First-principles data

half-Heusler YNiBi [F-43m] | DFT (PBEsol) | arithmetic mean of the Voigt and Reuss shear moduli 55.29 GPa | Hill-averaged Young's modulus 137.8 GPa | C11 185.3 GPa | C12 43.32 GPa | C44 46.74 GPa | ν_VRH 0.247
Ni3Sn2P2 [R-3m] | PET-MAD-S 1.6 (machine-learned potential) | arithmetic mean of the Voigt and Reuss shear moduli 35.53 GPa | Hill-averaged Young's modulus 95.30 GPa | C11 135.7 GPa | C12 78.02 GPa | C13 75.66 GPa | C33 173.6 GPa
m-ZrO2, pressure: 12 GPa | DFT (PBEsol) | arithmetic mean of the Voigt and Reuss shear moduli 99.12 GPa | Hill-averaged Young's modulus 253.3 GPa | ν_VRH 0.278 | longitudinal acoustic velocity (polycrystalline average) 7.125 km s⁻¹ | S-wave velocity of the polycrystalline material 3.953 km s⁻¹ [experiment: ZrO2 (baddeleyite, P21/c) at ambient pressure: shear modulus 97 GPa; ZrO2 (monoclinic, P21/c) at ambient pressure: Young's modulus 241 GPa, Poisson's ratio 0.3 (ceramic); ZrO2 (phase not stated) at ambient pressure: longitudinal speed of sound 7020 m/s (ceramic, sample density 5.70 g/cm3), transverse speed of sound 3660 m/s, or 3.66 km/s (ceramic, sample density 5.70 g/cm3)]
LiInSi [F-43m] | PET-OMAD-S (machine-learned potential) | arithmetic mean of the Voigt and Reuss shear moduli 33.51 GPa | Hill-averaged Young's modulus 82.33 GPa | C11 86.94 GPa | C12 32.38 GPa | C44 38.44 GPa | ν_VRH 0.229
MoTiSi [P3m1, trigonal] | PET-OMat-S (machine-learned potential) | arithmetic mean of the Voigt and Reuss shear moduli 29.21 GPa | Hill-averaged Young's modulus 81.83 GPa | C11 177.3 GPa | C12 97.69 GPa | C13 122.5 GPa | C33 219.0 GPa
c-BAs | DFT (PBEsol) | arithmetic mean of the Voigt and Reuss shear moduli 127.7 GPa | Hill-averaged Young's modulus 294.2 GPa | C11 276.6 GPa | C12 72.98 GPa | C44 148.6 GPa | highest Γ-point phonon frequency of the simulation cell 728.4 cm-1 [experiment: shear modulus 128 GPa (cubic), Young's modulus 388 GPa (cubic, single crystal), C11 285 GPa (zinc blende, single crystal, surface acoustic waves and picosecond ultrasonics), C12 79.5 GPa (cubic, single crystal, 298 K), C44 149 GPa (cubic, single crystal, 298 K)]
ordered In0.5Al0.5P0.5As0.5 [P3m1, trigonal], (0001) plane strained biaxially by +0.75% | DFT (PBEsol) | arithmetic mean of the Voigt and Reuss shear moduli 34.13 GPa | Hill-averaged Young's modulus 87.36 GPa | C11 115.0 GPa | C12 46.24 GPa | C13 34.12 GPa
NaNCO [R3m], +1% biaxial strain in the (11-20) plane | DFT (PBEsol) | arithmetic mean of the Voigt and Reuss shear moduli 6.73 GPa | Hill-averaged Young's modulus 18.52 GPa | E_strain 0.424 meV/atom | mean in-plane normal stress in the tension-positive convention 0.650 GPa | ν_VRH 0.375
cadmoselite (CdSe) | PET-OMAD-S (machine-learned potential) | arithmetic mean of the Voigt and Reuss shear moduli 14.21 GPa | Hill-averaged Young's modulus 39.02 GPa | C11 70.72 GPa | C12 44.69 GPa | C13 37.22 GPa | C33 82.01 GPa [experiment: shear modulus 15.3 GPa, Young's modulus 42.17 GPa (polycrystal, 295 K, from pulse-echo speeds of sound), C11 74.9 GPa (single crystal, 300 K), C12 46.09 GPa (single crystal, 298 K), C13 38.9 GPa (hexagonal, single crystal, 298 K), C33 83.6 GPa (single crystal, 298 K)]
LaCsS2 [R-3m, rhombohedral] | DFT (PBEsol) | arithmetic mean of the Voigt and Reuss shear moduli 21.89 GPa | Hill-averaged Young's modulus 55.66 GPa | C11 74.30 GPa | C12 24.04 GPa | C13 25.04 GPa | C33 68.32 GPa
antifluorite K2Te | PET-OMAD-S (machine-learned potential) | arithmetic mean of the Voigt and Reuss shear moduli 6.66 GPa | Hill-averaged Young's modulus 17.03 GPa | C11 22.25 GPa | C12 7.98 GPa | C44 6.37 GPa | ν_VRH 0.277
antifluorite PtK2Cl6 [Fm-3m, cubic] | r2SCAN meta-GGA | arithmetic mean of the Voigt and Reuss shear moduli 9.72 GPa | Hill-averaged Young's modulus 24.75 GPa | C11 27.96 GPa | C12 13.24 GPa | C44 11.72 GPa
cubic ZnS | DFT-LDA | arithmetic mean of the Voigt and Reuss shear moduli 36.73 GPa | Hill-averaged Young's modulus 96.49 GPa | C11 115.5 GPa | C12 71.52 GPa | C44 51.81 GPa | ν_VRH 0.313 [experiment: shear modulus 33 GPa (cubic, polycrystal, 293 K, isotropic average from single-crystal data), Young's modulus 75 GPa (zincblende), C11 104 GPa (cubic, single crystal), C12 65.3 GPa (cubic, 293 K), C44 45 GPa (cubic, single crystal, 298 K, adiabatic), Poisson's ratio 0.31 (sphalerite, isotropic polycrystal average)]
YNaSe2 [R-3m, rhombohedral] | DFT (PBEsol) | arithmetic mean of the Voigt and Reuss shear moduli 26.55 GPa | Hill-averaged Young's modulus 65.64 GPa | C11 92.03 GPa | C12 24.36 GPa | C13 22.72 GPa
α-MgH2 [P42/mnm], -1% uniaxial strain along [110] | DFT (PBEsol) | arithmetic mean of the Voigt and Reuss shear moduli 32.79 GPa | Hill-averaged Young's modulus 81.52 GPa | E_strain 0.364 meV/atom | ν_VRH 0.243 | longitudinal acoustic velocity (polycrystalline average) 8.120 km s⁻¹
CuLuS2 [P3m1, trigonal] | DFT (PBEsol) | arithmetic mean of the Voigt and Reuss shear moduli 38.82 GPa | Hill-averaged Young's modulus 101.7 GPa | C11 155.5 GPa | C12 57.09 GPa | C13 54.17 GPa